DFT results

## diamond (carbon), interstitial fluorine, neutral, 1 unpaired electron, 1e20 defects/cm³, 300 K, relaxation-time approximation
HSE06 (partly with r2SCAN force constants) + T-matrix and Boltzmann transport results
remark: the same calculation in r2SCAN missed its lab check; leaves out scattering by the defect's spin or reorientation; from a small supercell, whose images affect the defect strongly; rough, as an atom is too loosely held to be harmonic
phonon frequency (below which 50% of the heat is carried): 12 THz
phonon mean free path (below which 50% of the heat is carried): 400 nm

## gaseous ZrF, name: zirconium monofluoride
r2SCAN-D4//ωB97X-D3(BJ) results
remark: a ground state's spin is unsure
vertical ionization energy: 6.65 eV

## Al-doped Σ9 (221)[1-10] symmetric tilt grain boundary of fcc Rh, one solute atom per 0.87 nm²
DFT (PBEsol) results
remark: only its sign in r2SCAN was checked against measurements
Rice-Wang change in the work of separation per solute atom (negative if embrittling) (solute at its most stable site on either fracture surface): -0.44 eV

## monoclinic hafnium oxide (space group #14), interstitial ruthenium, net spin 1 μB at charge +1 and 0 μB at charge 0
HSE06 hybrid DFT results
remark: such values missed their lab check
emission width at 0 K (electron capture at charge +1): 0.47 eV

## a-InGaZnO (In:Ga:Zn = 2:1:2), In atom (neighbours O at 2.06, 2.06, 2.20, 2.23 and 2.28 Å; nearest metal Zn at 2.98 Å; 7.25 Å from the defect) at an O vacancy holding one H (charge 0; as H on metal; the missing O was bonded to 2 In and 2 Zn; nearest metals Zn at 1.9 Å, In at 2.1 Å, In at 2.3 Å, Zn at 2.4 Å and Ga at 2.7 Å)
LAK on r2SCAN geometries results
remark: a learned potential made the glass; it may ionize in a larger cell; this form is never the stable one in HSE06
net s spin on the atom (in its PAW sphere): 0.003 electrons
net p spin on the atom (in its PAW sphere): 0.001 electrons
net d spin on the atom (in its PAW sphere): 0.000 electrons

## B-Nb2O5 (space group C2/c), S on O's site, on the 8f site with 2 Nb neighbours at a mean 1.94 Å, in the growth that favours it most, with chemical potentials relative to the elements of -0.15 eV for S and -2.71 eV for O
r2SCAN with HSE06 band edges results
remark: not checked against measurements
formation energy with Fermi level at valence band top (charge +5): -10.56 eV
formation energy with Fermi level at valence band top (charge +4): -8.47 eV
formation energy with Fermi level at valence band top (charge +3): -5.33 eV
formation energy with Fermi level at valence band top (charge +2): -3.34 eV
formation energy with Fermi level at valence band top (charge +1): -0.42 eV
formation energy with Fermi level at valence band top (charge 0): 1.71 eV

## sinoite (disilicon dinitride oxide), oxygen vacancy defect next to interstitial hydrogen, charge -1, C1 symmetry, local vibrational mode: the 2nd highest of 2, in a phonon gap
RPBE at r2SCAN's lattice results
remark: its lab check passed, but had no case like this
harmonic wavenumber: 808 cm-1

## gaseous SiF3(hfac), name: trifluoro(hexafluoroacetylacetonato)silane
ωB97X-D3(BJ) results
zero-point energy: 2.137 eV

## Ag(111)-supported Pt2 cluster, lowest form found, unreacted with the surface
DFT (PBEsol) results
remark: the same calculation in r2SCAN+rVV10 missed its lab check
binding energy per atom against isolated adatoms (positive if bound): 0.36 eV
energy to detach one atom as an isolated adatom: 0.72 eV
energy per atom relative to the bulk metal: 1.81 eV

## AlN (space group P63mc), recoiling N atom, wurtzite structure, bonded to 4 Al, 192-atom cell at 0 K, kicked about 3° off [0001], 69° from pointing at a bonded neighbour, on a line that passes 0.2 Å from the Al atom 3.1 Å ahead, one trajectory after a recoil of 74 eV
r2SCAN meta-GGA results
remark: not checked against measurements
energy stored in the relaxed damage: 9.61 eV

## CrB-type AlHf
RPBE results
lattice constant a: 3.2793 Å
lattice constant b: 10.9578 Å
lattice constant c: 4.3289 Å
lab value: a = 3.253, b = 10.831, c = 4.282 Å (quoted from Edshammar, on the paper's own axes)

## gas-phase ion-pair formation e⁻ + AlMe2I → AlMe2⁺ + I⁻ + e⁻
B2GP-PLYP-D3(BJ)//ωB97X-D3(BJ) results
remark: not checked against measurements
thermochemical threshold energy at 0 K: 6.95 eV

## SiO2 on Si0.75Ge0.25(001) strained to Si, interstitial H (charge -1; 4.3 Å into the amorphous SiO2 from the interface; nearest its centre are H at 0.0 Å, Si at 1.5 Å and O at 2.2 Å) in a stack
PBEsol on HSE06 geometries results
remark: atoms' shifts narrowly missed their lab check; one small model of the interface; the alloy is an ordered stand-in
initial-state Si 2p binding-energy shift caused by the defect (one atom 1.5 Å from the defect's centre): -1.71 eV
initial-state O 1s binding-energy shift caused by the defect (one atom 2.2 Å from the defect's centre): -1.74 eV
initial-state O 1s binding-energy shift caused by the defect (one atom 2.3 Å from the defect's centre): -1.82 eV
initial-state O 1s binding-energy shift caused by the defect (one atom 2.4 Å from the defect's centre): -1.47 eV
initial-state O 1s binding-energy shift caused by the defect (one atom 2.7 Å from the defect's centre): -0.83 eV
initial-state Si 2p binding-energy shift caused by the defect (one atom 2.9 Å from the defect's centre): -1.13 eV

## clean W(110), dichlorobis(cyclopentadienyl)hafnium adsorbed on a full inhibitor layer of butanethiol (bound by BuSH → C4H9* + S* + ½ H2; 2.7 per nm²), less one molecule per cell,, 1.48 nm² cell, gas at 10 Pa
transition-state theory on optB88-vdW//r2SCAN+rVV10 results
remark: not checked against measurements; the inhibitors move aside, over an unknown barrier; with estimated vibrations
log10 of the equilibrium fractional coverage by the intact molecule, ignoring reactions (250 °C): -3.2

## osmium (space group #194), free-standing (10-10) slab, 0.47 nm thick,, 4 atomic layers, both faces Os-terminated and cut 0.79 Å above the next layer
PBEsol on rescaled r2SCAN geometries results
density of states at the Fermi level: 1.13 states/(eV atom)

## Ru(0001) + (2×2)-O_hcp at θ = 1/4, reaction RuCp2 → Ru(C5H5)* + C5H5* (RuCp2 = bis(cyclopentadienyl)ruthenium), 1.01 nm² cell
r2SCAN+rVV10 results
remark: this method missed its lab check on barriers; the saddle covers only part of the step
activation barrier (from the adsorbed state): 0.81 eV
transition-state energy (relative to the separated reactants): -0.29 eV